Calculated properties

Compound  Space group  System  lab value  Functional  Remark  Result
trigonal ordered Hg0.5Zn0.5S  P3m1  (0001) in-plane biaxial strain of +0.8%  -  LDA  -  a-axis lattice constant 3.942 angstrom; lattice parameter c 25.91 angstrom; ρ 6.288 g cm⁻³; ⟨dNN⟩ 2.368 angstrom; shortest Hg nearest-neighbour distance 2.478 angstrom; maximum distance from Hg to its first-shell neighbors 2.503 angstrom
monoclinic Tm3Nd9Fe2Bi4  Pm  -  -  PBE  -  a-axis lattice constant 8.627 angstrom; unit-cell parameter b 4.178 angstrom; lattice parameter c 14.87 angstrom; interaxial angle β in the conventional cell 90.10 deg
TaNbC2  P4/mmm  at 10 GPa  -  r²SCAN  -  a-axis lattice constant 3.134 angstrom; lattice parameter c 4.431 angstrom; ρ 11.37 g cm⁻³; ⟨dNN⟩ 2.215 angstrom; shortest C nearest-neighbour distance 2.215 angstrom; maximum distance from C to its first-shell neighbors 2.216 angstrom
tetragonal LaScAl2O6  I-42m  -  -  PBEsol  -  a-axis lattice constant 5.211 angstrom; lattice parameter c 7.444 angstrom; ρ 5.485 g cm⁻³; ⟨dNN⟩ 1.971 angstrom
W2SSe3  P2/m  +2% biaxial strain in the (001) plane  -  PBE+D3(BJ)  -  a-axis lattice constant 5.733 angstrom; unit-cell parameter b 3.314 angstrom; lattice parameter c 12.56 angstrom; ρ 8.858 g cm⁻³; ⟨dNN⟩ 2.483 angstrom; shortest S nearest-neighbour distance 2.417 angstrom
hexagonal ordered GaSe0.5S0.5  P-6m2  -  -  PBE+D3(BJ)  -  a-axis lattice constant 3.692 angstrom; lattice parameter c 15.71 angstrom; ρ 4.486 g cm⁻³; ⟨dNN⟩ 2.416 angstrom; shortest S nearest-neighbour distance 2.380 angstrom; maximum distance from S to its first-shell neighbors 2.380 angstrom
RuMn3O8  Pm  +0.8% uniaxial strain along [100]  -  PBE  not the ground state; doubtful  a-axis lattice constant 4.773 angstrom; unit-cell parameter b 2.900 angstrom; lattice parameter c 9.298 angstrom; ρ 5.082 g cm⁻³; ⟨dNN⟩ 1.910 angstrom; shortest Ru nearest-neighbour distance 1.943 angstrom
β-WB  Cmcm  uniaxial strain ∥ [001]: -0.75%  WB (Cmcm): a = 3.135, b = 8.454, c = 3.066 Å (on the paper's own axes); unstrained WB (β, Cmcm): density 16 g/cm³  r²SCAN  -  a-axis lattice constant 3.169 angstrom; unit-cell parameter b 8.487 angstrom; lattice parameter c 3.077 angstrom; ρ 15.62 g cm⁻³; ⟨dNN⟩ 2.087 angstrom; shortest B nearest-neighbour distance 1.855 angstrom
hcp Re  -  -  a = 2.757, c = 4.463 Å (hexagonal), density 21100 kg/m³ (300 K)  PBE  -  a-axis lattice constant 2.774 angstrom; lattice parameter c 4.481 angstrom; ρ 20.71 g cm⁻³; ⟨dNN⟩ 2.754 angstrom
orthorhombic Fe3Co2Ni  Cmmm  (001) in-plane biaxial strain of +1%  -  PBE  -  a-axis lattice constant 3.939 angstrom; unit-cell parameter b 11.83 angstrom; lattice parameter c 2.964 angstrom; ρ 8.275 g cm⁻³; ⟨dNN⟩ 2.456 angstrom; shortest Fe nearest-neighbour distance 2.447 angstrom
orthorhombic TaTi3Si2Ge2  Pmmm  uniaxial strain ∥ [010]: +1.5%  -  r²SCAN  -  a-axis lattice constant 3.635 angstrom; unit-cell parameter b 4.634 angstrom; lattice parameter c 7.451 angstrom; ρ 6.958 g cm⁻³; ⟨dNN⟩ 2.595 angstrom; shortest Ta nearest-neighbour distance 2.632 angstrom
orthorhombic AgInBi  Imm2  uniaxial strain ∥ [010]: +2%  -  r²SCAN  -  a-axis lattice constant 3.185 angstrom; unit-cell parameter b 4.453 angstrom; lattice parameter c 10.67 angstrom; ρ 9.471 g cm⁻³; ⟨dNN⟩ 3.127 angstrom; shortest Bi nearest-neighbour distance 3.185 angstrom
high-temperature hexagonal CsCuCl3  -  at 1 GPa  CsCuCl3 (α, P63/mmc) at ambient pressure: a = 7.229, c = 6.149 Å (single crystal, 470 K, X-ray diffraction)  PBE  -  a-axis lattice constant 7.176 angstrom; lattice parameter c 5.958 angstrom; ρ 3.785 g cm⁻³; ⟨dNN⟩ 2.675 angstrom; shortest Cl nearest-neighbour distance 2.446 angstrom; maximum distance from Cl to its first-shell neighbors 2.446 angstrom
trigonal HfWMo2N4  P3m1  -  -  r²SCAN  -  a-axis lattice constant 2.893 angstrom; lattice parameter c 11.52 angstrom; ρ 12.14 g cm⁻³; ⟨dNN⟩ 2.191 angstrom; shortest W nearest-neighbour distance 2.183 angstrom; maximum distance from W to its first-shell neighbors 2.193 angstrom
hexagonal BN  -  uniaxial strain ∥ [1-100]: -1.6%  unstrained BN (hexagonal, P63/mmc): density 2.2 g/cm³; unstrained BN (hexagonal, graphite-like (B12), P63/mmc): a = 2.51, c = 6.69 Å  rev-vdW-DF2  -  a-axis lattice constant 2.482 angstrom; lattice parameter c 6.541 angstrom; ρ 2.338 g cm⁻³; ⟨dNN⟩ 1.432 angstrom; shortest B nearest-neighbour distance 1.432 angstrom; maximum distance from B to its first-shell neighbors 1.444 angstrom
orthorhombic LiTiWO5  Amm2  uniaxial strain ∥ [001]: -0.75%  -  PBEsol  -  a-axis lattice constant 10.11 angstrom; unit-cell parameter b 3.795 angstrom; lattice parameter c 9.636 angstrom; ρ 5.723 g cm⁻³; ⟨dNN⟩ 1.875 angstrom; shortest O nearest-neighbour distance 1.799 angstrom
hexagonal BaPt5  P6/mmm  -  a = 5.51, c = 4.34 Å (quoted from Pearson's handbooks), density 16.21 g/cm³ (CaCu5 type, X-ray density, X-ray powder diffraction)  r²SCAN  -  a-axis lattice constant 5.583 angstrom; lattice parameter c 4.313 angstrom; ρ 15.87 g cm⁻³; ⟨dNN⟩ 2.781 angstrom; shortest Pt nearest-neighbour distance 2.692 angstrom; maximum distance from Pt to its first-shell neighbors 2.792 angstrom
calcite-type ZnCO3  -  (0001) in-plane biaxial strain of +1.5%  unstrained ZnCO3 (G0_1 type, R-3c): a = 4.64, c = 14.98 Å; unstrained ZnCO3 (rhombohedral, R-3c): density 4.398 g/cm³  PBEsol  -  a-axis lattice constant 4.735 angstrom; lattice parameter c 14.65 angstrom; ρ 4.390 g cm⁻³; ⟨dNN⟩ 1.461 angstrom; shortest Zn nearest-neighbour distance 2.123 angstrom; maximum distance from Zn to its first-shell neighbors 2.123 angstrom
fluorite-type CoSi2  -  (111) in-plane biaxial strain of -0.75%  unstrained CoSi2 (Fm-3m): a = 5.365 Å; unstrained CoSi2 (cubic, Fm-3m): density 4.95 g/cm³  PBEsol  -  a-axis lattice constant 5.297 angstrom; ρ 5.146 g cm⁻³; ⟨dNN⟩ 2.291 angstrom; shortest Co nearest-neighbour distance 2.291 angstrom; maximum distance from Co to its first-shell neighbors 2.302 angstrom; out-of-plane strain normal to (111) 0.589 %
C54 TiSi2  Fddd  +1.5% biaxial strain in the (001) plane  TiSi2 (Fddd): a = 4.8, b = 8.27, c = 8.55 Å (quoted from Rosenkranz and Frommeyer, on the paper's own axes); unstrained TiSi2 (orthorhombic, Fddd): density 3.9 g/cm³  PBE  -  a-axis lattice constant 4.885 angstrom; unit-cell parameter b 8.401 angstrom; lattice parameter c 8.537 angstrom; ρ 3.945 g cm⁻³; ⟨dNN⟩ 2.549 angstrom; shortest Si nearest-neighbour distance 2.542 angstrom
orthorhombic InGaAlAs3  Pmm2  uniaxial strain ∥ [001]: +1.5%  -  PBEsol  -  a-axis lattice constant 4.089 angstrom; unit-cell parameter b 12.28 angstrom; lattice parameter c 5.897 angstrom; ρ 4.892 g cm⁻³; ⟨dNN⟩ 2.492 angstrom; shortest As nearest-neighbour distance 2.458 angstrom
hexagonal RbLi4La  P6/mmm  uniaxial strain ∥ [0001]: -2%  -  PBEsol  -  a-axis lattice constant 5.241 angstrom; lattice parameter c 8.680 angstrom; ρ 2.028 g cm⁻³; ⟨dNN⟩ 3.271 angstrom; shortest La nearest-neighbour distance 3.393 angstrom; maximum distance from La to its first-shell neighbors 3.393 angstrom
monoclinic NiCu7  C2/m  (001) in-plane biaxial strain of +2.4%  -  PBEsol  -  a-axis lattice constant 8.921 angstrom; unit-cell parameter b 5.164 angstrom; lattice parameter c 4.292 angstrom; ρ 8.999 g cm⁻³; ⟨dNN⟩ 2.499 angstrom; shortest Cu nearest-neighbour distance 2.498 angstrom
Hf2SnGeO8  Cmmm  -1.5% biaxial strain in the (010) plane  -  r²SCAN  -  a-axis lattice constant 6.529 angstrom; unit-cell parameter b 6.729 angstrom; lattice parameter c 6.152 angstrom; ρ 8.310 g cm⁻³; ⟨dNN⟩ 1.947 angstrom; shortest Hf nearest-neighbour distance 2.025 angstrom
tetragonal ordered Ge0.5Si0.5C  P-4m2  (001) in-plane biaxial strain of -0.75%  -  PBE  -  a-axis lattice constant 3.154 angstrom; lattice parameter c 4.508 angstrom; ρ 4.619 g cm⁻³; ⟨dNN⟩ 1.921 angstrom; shortest Si nearest-neighbour distance 1.902 angstrom; maximum distance from Si to its first-shell neighbors 1.902 angstrom
tetragonal Sr2ZrTiO6  P4/mmm  at 6 GPa  -  PBE  -  a-axis lattice constant 5.660 angstrom; lattice parameter c 4.037 angstrom; ρ 5.269 g cm⁻³; ⟨dNN⟩ 2.141 angstrom; shortest O nearest-neighbour distance 1.938 angstrom; maximum distance from O to its first-shell neighbors 2.064 angstrom
rhombohedral Sc2InHf2N5  R-3m  at 3 GPa  -  PBE  -  a-axis lattice constant 3.218 angstrom; lattice parameter c 43.01 angstrom; ρ 8.157 g cm⁻³; ⟨dNN⟩ 2.257 angstrom; shortest Hf nearest-neighbour distance 2.098 angstrom; maximum distance from Hf to its first-shell neighbors 2.335 angstrom
monoclinic CsKGe2Br6  Pm  -  -  r²SCAN  -  a-axis lattice constant 6.198 angstrom; unit-cell parameter b 7.502 angstrom; lattice parameter c 8.198 angstrom; ρ 3.623 g cm⁻³; ⟨dNN⟩ 2.700 angstrom; interaxial angle β in the conventional cell 106.7 deg
2H-WSSe  P6_3mc  (0001) in-plane biaxial strain of -2%  -  PBE+D3(BJ)  -  a-axis lattice constant 3.151 angstrom; lattice parameter c 12.53 angstrom; ρ 9.094 g cm⁻³; ⟨dNN⟩ 2.440 angstrom; shortest S nearest-neighbour distance 2.399 angstrom; maximum distance from S to its first-shell neighbors 2.399 angstrom
rhombohedral TiWN2  R-3m  -  -  PBEsol  -  a-axis lattice constant 2.977 angstrom; lattice parameter c 15.02 angstrom; ρ 11.22 g cm⁻³; ⟨dNN⟩ 2.110 angstrom; shortest Ti nearest-neighbour distance 2.093 angstrom; maximum distance from Ti to its first-shell neighbors 2.093 angstrom
orthorhombic Fe2B2Si  Cmcm  -  -  PBE  -  a-axis lattice constant 2.843 angstrom; unit-cell parameter b 18.46 angstrom; lattice parameter c 3.496 angstrom
orthorhombic HfZrNb2O8  Pmm2  (001) in-plane biaxial strain of +1.5%  -  PBE  -  a-axis lattice constant 3.631 angstrom; unit-cell parameter b 3.642 angstrom; lattice parameter c 10.29 angstrom; ρ 7.123 g cm⁻³; ⟨dNN⟩ 2.066 angstrom; shortest Nb nearest-neighbour distance 2.052 angstrom